{"compound": "InGaAsSb", "space_group": "P3m1", "system": "-3.6% biaxial strain in the (0001) plane", "method": "MACE-MPA-0 (machine-learned potential)", "volume [Å³ per atom]": 28.7}
{"compound": "51R-SiC", "space_group": "R3m", "system": "+1% biaxial strain in the (0001) plane", "method": "SevenNet-0 (machine-learned potential)", "energy relative to the unstrained cell [meV/atom]": 3.081, "mean in-plane stress, positive in tension [GPa]": 4.631}
{"compound": "ordered Al0.75Ga0.25P", "space_group": "P-43m", "system": "+1.6% biaxial strain in the (111) plane, other dimensions held", "method": "r2SCAN+D4", "remark": "doubtful", "electron effective mass [electron masses]": 0.53}
{"compound": "Hf3Nb2C5", "space_group": "R-3m", "system": "at 5 GPa", "method": "r²SCAN", "change in volume [%]": -1.756}
{"compound": "In3GaAl2N6", "space_group": "Cm", "system": "-2% uniaxial strain along [100]", "method": "GGA-PBEsol", "lattice constant a [Å]": 16.90, "lattice constant b [Å]": 3.345, "lattice constant c [Å]": 5.478, "density [g/cm³]": 5.920, "mean distance to the nearest neighbour [Å]": 1.955, "shortest distance from N to its first shell of neighbours [Å]": 1.867}
{"compound": "In2AlN3", "space_group": "Imm2", "system": "-3.6% uniaxial strain along [001], other dimensions held", "method": "HSE06@PBE", "calculated smallest direct gap [eV]": 1.780}
{"compound": "Ba2FeNbO6", "space_group": "P4/mmm", "system": "spins alternating (110) planes", "method": "GGA-PBE", "density of states within about 0.4 eV of the Fermi level [states/eV per atom]": 0.108, "largest spin moment on one atom [μB]": 3.761, "energy relative to the ferromagnetic start [meV per Fe atom]": -83.28}
{"compound": "NbN", "space_group": "P63mc", "method": "AM05", "formation energy [eV per atom]": -0.99, "lab value": "NbN (hexagonal): formation enthalpy = -55.9 kcal/mol (298 K)"}
{"compound": "W4Mo2Ir3Ag3", "space_group": "Pm", "system": "-3% biaxial strain in the (001) plane", "method": "rSCAN", "calculated band gap [eV]": 0.00}
{"compound": "LaAg", "space_group": "Pm-3m", "method": "CHGNet 0.3.0 (machine-learned potential)", "volume [Å³ per atom]": 28.3, "lab value": "volume = 26.58 Å³/atom (diffraction)"}
{"compound": "TaAs2", "space_group": "I4/mmm", "method": "PET-MAD-S 1.6 (machine-learned potential)", "remark": "without LO-TO splitting", "highest zone-center phonon [cm⁻¹]": 216, "lab value": "TaAs2 (C2/m): highest zone-centre phonon = 286 cm⁻¹ (by Raman scattering, on a single crystal)"}
{"compound": "TaCrCN", "space_group": "P3m1", "method": "SevenNet-0 (machine-learned potential)", "lowest optical phonon at the zone centre (negative if imaginary) [cm⁻¹]": -64.00}